First-principles data

compound; symmetry; system; theory; remark; result; measured
RhBaSO6; P312; +0.75% shear strain between [0001] and [11-20]; r²SCAN; -; "maximum spin magnetic moment on a single atom 0.561 Bohr magnetons; E(ε) − E(0) -2.575 meV atom⁻¹; tangential stress 0.064 GPa"; -
OsSc2LiO6; P21/c; +1% biaxial strain in the (001) plane; PBEsol; -; "maximum spin magnetic moment on a single atom 1.955 Bohr magnetons; E(ε) − E(0) 1.468 meV atom⁻¹; average of the two in-plane principal stresses (tension taken as positive) 2.354 GPa"; -
RuSi3O8; Immm; -; r²SCAN; -; maximum spin magnetic moment on a single atom 1.470 Bohr magnetons; -
CuSnGeO5; C2/c; -; PBEsol; -; maximum spin magnetic moment on a single atom 0.592 Bohr magnetons; -
BiMn2Na3O6; C2/m; at 5 GPa; PBEsol; -; maximum spin magnetic moment on a single atom 3.441 Bohr magnetons; -
NbVO4; P21/m; +6.75% shear strain between [001] and [100]; SCAN; -; maximum spin magnetic moment on a single atom 1.625 Bohr magnetons; -
ZnMnBa2O2SeS; P3m1; spins ferromagnetic; r²SCAN; -; maximum spin magnetic moment on a single atom 4.373 Bohr magnetons; -
CuCaCl6; R-3; -; PBEsol; -; maximum spin magnetic moment on a single atom 0.346 Bohr magnetons; -
Ba2IrScO6; Fm-3m; -; PBEsol+SOC; doubtful: a missing or small moment may come from starting with too little spin, or none; maximum spin magnetic moment on a single atom 0.004 Bohr magnetons; -
PbAl2Mn; P63/mmc; -; r²SCAN-L; doubtful; maximum spin magnetic moment on a single atom 1.658 Bohr magnetons; -
AlIn2VO6; R3; -; r²SCAN; -; maximum spin magnetic moment on a single atom 1.844 Bohr magnetons; -
Fe2HfO; Cmmm; spins parallel; HLE17; -; maximum spin magnetic moment on a single atom 2.917 Bohr magnetons; -
CoAg2GeSe4; Pmn21; spins parallel; r²SCAN; -; maximum spin magnetic moment on a single atom 2.341 Bohr magnetons; -
AlCr; Fd-3m; -; r²SCAN; -; "maximum spin magnetic moment on a single atom 2.870 Bohr magnetons; μ_orb of the most magnetic element -0.012 Bohr magnetons"; -
Bi2FeF8; C2/m; +1.5% biaxial strain in the (001) plane, other dimensions held; r²SCAN+rVV10; -; "maximum spin magnetic moment on a single atom 3.530 Bohr magnetons; E(ε) − E(0) 3.535 meV atom⁻¹; average of the two in-plane principal stresses (tension taken as positive) 2.576 GPa"; -
VAg3Se4; Imm2; -; HSE06; -; maximum spin magnetic moment on a single atom 1.012 Bohr magnetons; -
VTiO3; R3c; -; vdW-DF2; -; maximum spin magnetic moment on a single atom 1.898 Bohr magnetons; -
nickel orthosilicate spinel; -; at 10 GPa; PBEsol+SOC; -; "maximum spin magnetic moment on a single atom 1.547 Bohr magnetons; largest magnitude of the atomic orbital moment μ_L 0.135 Bohr magnetons"; Ni2SiO4 (Pnma) at ambient pressure: ordered moment 2.08 μB (for Ni, 2 K, neutron powder diffraction)
Zn2GaFe3; P4/mmm; -; r²SCAN; -; "maximum spin magnetic moment on a single atom 2.702 Bohr magnetons; μ_orb of the most magnetic element 0.075 Bohr magnetons"; -
Ca2RuBiO6; C2/m; -; r²SCAN; -; maximum spin magnetic moment on a single atom 2.070 Bohr magnetons; -
O; P41212; at 6 GPa; r²SCAN+D3(BJ); -; maximum spin magnetic moment on a single atom 0.837 Bohr magnetons; -
EuFCl; P4/nmm; +2% uniaxial strain along [001], other dimensions held; HSE06; -; maximum spin magnetic moment on a single atom 6.727 Bohr magnetons; -
NiGeO3; R-3; R-3 order with 62% unlike pairs; Hartree-Fock; not the ground state; maximum spin magnetic moment on a single atom 1.891 Bohr magnetons; -
MnAgO2; P-1; -; HSE06; -; maximum spin magnetic moment on a single atom 3.281 Bohr magnetons; -